DFT results

Formula	Symmetry	Case	Theory	Remark	Result	experiment
LiOs₂CuO₆	R32	-	MACE-MPA-0 (machine-learned potential)	-	lowest optical phonon at the zone centre (negative if imaginary) -198.3 cm⁻¹	-
LiFe₁₁O₁₇	Cm	-	PBE+U	-	largest spin moment on one atom 4.280 μB	-
ordered Ga₁.₅Al₀.₅O₃	R3	-	PBE0@PBE	-	calculated band gap 5.39 eV	Ga1.5Al0.5O3 (alloy, monoclinic beta, C2/m): band gap = 5.15 eV (film, XPS energy loss onset)
Li2TaNbO6	R3	+2% biaxial strain in the (0001) plane	HSE06@PBE	-	calculated smallest direct gap 5.413 eV	-
ordered ZnGe₁.₅Sn₁.₅O₄	P4mm	-	HSE06@PBE	-	calculated band gap 1.58 eV	-
Ga₂AlAs₃	P3m1	-	PBEsol	-	density 4.755 g/cm³; mean distance to the nearest neighbour 2.453 Å; lattice constant a 4.009 Å; lattice constant c 9.813 Å; mean distance from the As site to its 4 nearest neighbours 2.455 Å	-
wurtzite MgO	P63mc	-	HSE06@PBE	-	calculated smallest direct gap 4.989 eV	MgO (magnesia, Fm-3m): band gap = 7.8 eV
orthorhombic ZnSiN₂	-	-	HSE06@PBE	-	calculated smallest direct gap 5.199 eV	-
SrGa₂TiO₆	P4/mmm	-	HSE06	-	calculated band gap 1.19 eV	-
ordered In₀.₇₅Ga₀.₂₅N	R3m	-	PBE	-	density 6.495 g/cm³; mean distance to the nearest neighbour 2.099 Å; lattice constant a 3.485 Å; lattice constant c 34.28 Å; mean distance from the N site to its 4 nearest neighbours 2.138 Å	-
Nb2GeAs	P63/mmc	-	LDA	-	density of states within about 0.2 eV of the Fermi level 0.562 states/eV per atom	-
GeScSbTe4	-	sheet	LDA	doubtful	electron affinity 5.24 eV	-
Cu2InAlTe4	I-4	+2.4% uniaxial strain along [110]	LDA	-	hole mass (harmonic mean over directions) 0.130 m_e	-
MgHgSe2	Pm	+1% biaxial strain in the (001) plane, other dimensions held	LDA	-	hole mass (harmonic mean over directions) 0.471 m_e	-
NaSH	R3m	-	PET-OMAD-S+D3(BJ) (machine-learned potential)	-	energy of formation -0.80 eV per atom	NaSH (R-3m): formation enthalpy = -238.9 kJ/mol (298.15 K)
CuPt-ordered InGaAs2	R3m	-1.5% biaxial strain in the (0001) plane, other dimensions held	PBE	without LO-TO splitting	top optical phonon 241 cm⁻¹	-